Simulation summary

r2SCAN+D3(BJ)-ATM+SOC run on zircon-type LuO₄V (I4₁/amd, tetragonal), +2.4% uniaxial strain along [001] finished: volume = 12.8 Å³/atom [experimental value: unstrained LuO4V (I41/amd): volume 12.80 Å³/atom (298 K, diffraction)]
r2SCAN-L run on NNi₂Si₂Sr (I4/mmm, tetragonal), +2% uniaxial strain along [100] finished: density of states within about 0.2 eV of the Fermi level = 0.342 states/eV per atom, energy relative to the unstrained cell = 2.360 meV/atom, uniaxial stress, positive in tension = 2.619 GPa
r2SCAN run on MgTi₅ (P-6m2, hexagonal), at 10 GPa finished: volume = 16.5 Å³/atom
r2SCAN run on CsFeGeKTe₄ (I222, orthorhombic) finished: computed band gap = 0.42 eV
PBEsol run on RuTa₃ (Pm-3n, cubic) finished: Poisson's ratio (Hill average) = 0.321, longitudinal speed of sound in a polycrystal = 4.888 km/s, transverse speed of sound in a polycrystal = 2.512 km/s, elastic Debye temperature = 327.9 K
HSE06 run on Al₃GaN₄ (Cm, monoclinic), -0.5% biaxial strain in the (001) plane finished: computed smallest direct gap = 4.964 eV [experimental value: Al0.75Ga0.25N (alloy, wurtzite, P63mc): band gap 5.25 eV (film, 300 K, deep-UV photoluminescence)]
PBEsol run on CoGaMn₂ (F-43m, cubic), +1.6% biaxial strain in the (111) plane (remark: doubtful; without LO-TO splitting) finished: highest zone-center phonon = 289 cm-1
PBEsol run on AlBaGeZn₂ (I4mm, tetragonal) finished: volume = 21.3 Å³/atom